First-principles data

Zn₂AsBr (No. 160) was studied in DFT (LDA), where its lowest zone-centre optic mode frequency (negative when imaginary) equals 44.66 cm⁻¹.

Within DFT (LDA), Al₄P₃As (No. 38) (uniaxially strained by -1.2% along [010]) is found to have a CBM effective mass of 0.30 m0.

Hg₃SeTe₂ (No. 156) was studied in DFT-PBE (remark: doubtful), where its G_H equals 12.02 GPa, its VRH Young's modulus equals 32.47 GPa, its stiffness matrix element C11 equals 55.35 GPa, its stiffness matrix element C12 equals 29.46 GPa, its stiffness matrix element C13 equals 23.31 GPa and its stiffness matrix element C33 equals 62.85 GPa.

Ruddlesden-Popper Ba₂SnO₄ (No. 139) (biaxially strained by +3% in the (001) plane, cell otherwise fixed) was studied in HSE06@PBE, where its calculated band gap equals 3.94 eV.

MgNiCr₄O₈ (No. 216) was studied in PET-OMat-S (machine-learned potential), where its B_0 equals 169 GPa.

Cr₃SnO (No. 115) was studied in DFT-r2SCAN, where its N(E) within ~0.4 eV of E_F equals 0.550 states/eV per atom and its max. atomic spin moment m_s equals 3.434 μB.

CdIn₂SnO₆ (No. 187) was studied in MACE-MPA-0 (machine-learned potential), where its G_H equals 16.81 GPa, its VRH Young's modulus equals 47.56 GPa, its stiffness matrix element C11 equals 184.3 GPa, its stiffness matrix element C12 equals 175.1 GPa, its stiffness matrix element C13 equals 60.87 GPa and its stiffness matrix element C33 equals 71.55 GPa.

GaAlN2 (P3m1) was studied in DFT-PBE, where its calculated band gap equals 2.29 eV.

MnZrO3 (R3c) was studied in DFT-PBE, where its calculated band gap equals 1.97 eV.

Zn2SnGeO6 (R3) was studied in rigid-ion Morse (force field), where its stiffness matrix element C44 equals 47.27 GPa, its VRH Poisson's ratio equals 0.310, its polycrystalline longitudinal sound velocity equals 6.266 km s⁻¹, its polycrystalline shear wave velocity equals 3.289 km s⁻¹ and its θ_D from elastic constants equals 500.9 K.

In₃AlP₂As₂ (No. 8) (+1% isotropic strain within the (001) plane) was studied in PW91, where its calculated band gap equals 0.54 eV.

Measurements on CdTe (F-43m) find a highest zone-centre phonon of 141 cm⁻¹ (Raman scattering). CdTe was studied in DFT-PBE (remark: doubtful: the differences between the cells may be largely numerical noise or rounding; without LO-TO splitting), where its ω_max(Γ) equals 146 cm⁻¹.

Bi3SbSe6 (R3m) was studied in PET-MAD-S 1.6+D3(BJ) (machine-learned potential), where its volume equals 28.3 Å^3/atom.

Within DFT-PBE, RuH3 (R-3c) is found to have a formation enthalpy of 0.38 eV/atom.

HfTi3V2N6 (Pmm2) was studied in DFT (LDA), where its N(E) within ~0.4 eV of E_F equals 0.548 states/eV per atom.

Within PET-MAD-S 1.6 (machine-learned potential), Bi₂P₂Se₃ (No. 166) (remark: doubtful: it relaxed to a cell whose proportions differ from the given one's by over 8%) is found to have a B_0 of 26 GPa.